Compound	Space group	measured	Theory	Cell volume per atom [Å3/atom]
fluorite-type CoSi<sub>2</sub>	Fm-3m, no. 225	volume 12.87 Å³/atom (diffraction)	PBEsol	12.6